Computed values

[DFT-HSE06] barytocalcite BaCaC2O6: volume = 13.5 Å³ per atom [experiment: volume 13.32 Å³/atom (diffraction)]
[PET-OMat-S+D3(BJ) (machine-learned potential)] Bi4Sb2S3 (space group P-3m1), +2.25% biaxial strain in the (0001) plane, other dimensions held: energy relative to the unstrained cell = 10.16 meV/atom, mean in-plane stress, positive in tension = 2.475 GPa
[DFT-r2SCAN] Sr2Ga3Ge (space group Pmm2, orthorhombic), on the lattice of Sr2Al3Ge: density of states within about 0.2 eV of the Fermi level = 0.281 states/eV per atom, Drude plasma energy (mean over directions) = 3.079 eV, resistivity times mean free path, ρλ (mean over directions) = 32.28 10⁻¹⁶ Ω m²
[DFT-HSE06] ZrMo5Ge2 (space group P-4m2, tetragonal): lowest optical phonon at the zone centre (negative if imaginary) = 136.5 cm⁻¹
[DFT-r2SCAN] MgCdZn2Te4 (space group I-42m, tetragonal): hole mass (harmonic mean over directions) = 0.301 m_e
[DFT-HSE06] chalcopyrite MgGeP2: formation energy = -0.38 eV per atom
[HSE06+D3(BJ)] ZrSn2S2Se4 (space group P3m1, trigonal), -1.2% uniaxial strain along [0001]: calculated band gap = 1.03 eV
[DFT-PBEsol] RbPbSbBr2Cl4 (space group C2): highest zone-centre vibration of the computed cell = 228.7 cm⁻¹, energy of mixing from RbPbSbCl6 and RbPbSbBr6 in the P312 structure = -1.036 meV/atom
[MS-PBEl] Sn7Si (space group R3m), +0.75% biaxial strain in the (11-20) plane: density of states within about 0.2 eV of the Fermi level = 0.062 states/eV per atom
[HISS] MoSi2-type Ti2Zn (space group I4/mmm) (remark: without LO-TO splitting): highest zone-center phonon frequency = 327 cm⁻¹
[rVV10] NbSnS4 (space group C2/m, monoclinic): density of states within about 0.4 eV of the Fermi level = 0.358 states/eV per atom
[G0W0+BSE] ZnBi2F8 (space group C2/m): binding energy of the lowest direct exciton = 1.248 eV, refractive index at 589 nm with excitons = 1.698
[DFT-PBEsol] 15R-ZnS: calculated smallest direct gap = 2.141 eV [experiment: ZnS (zinc blende, F-43m): band gap 3.7 eV]
[DFT-HSE06] ZrGeO4 (space group C2221): calculated band gap = 6.34 eV
[rev-vdW-DF2] InGaSSe (space group P3m1, trigonal), -0.75% biaxial strain in the (0001) plane: calculated band gap = 0.43 eV
[PBEsol+DMFT] ilmenite-type MnNiO3 (space group R-3): calculated band gap = 2.54 eV [experiment: MnNiO3 (rhombohedral, R-3): band gap 2.2 eV (nanostructure, UV-visible absorption)]
[DFT (LDA)] Bi2SO6 (space group C2/c, monoclinic): hole mass (harmonic mean over directions) = 1.276 m_e
[DFT-HSE06] Al4NP2As (space group Pmm2, orthorhombic), +1% uniaxial strain along [001], other dimensions held: calculated band gap = 1.50 eV
[DFT-PBEsol] TlK4CuO2S (space group P4/mmm) (remark: without LO-TO splitting): highest zone-center phonon frequency = 613 cm⁻¹
[r2SCAN+D3(BJ)-ATM] ScPd2Ga (space group P63/mmc): density of states within about 0.2 eV of the Fermi level = 0.608 states/eV per atom
[rev-vdW-DF2] 3R-WSe2, +1% biaxial strain in the (0001) plane: calculated smallest direct gap = 1.493 eV [experiment: unstrained WSe2 (P63/mmc): smallest direct gap 1.69 eV (0 K, reflectance of the A exciton)]
[DFT-r2SCAN] Ba2HgCu (space group R3m, rhombohedral): formation energy = -0.25 eV per atom
[HISS] CdSc2ZrO (space group P4/mmm, tetragonal): lowest optical phonon at the zone centre (negative if imaginary) = 136.3 cm⁻¹
[DFT-HSE06] BeMgZn2S4 (space group P-42m): calculated band gap = 4.13 eV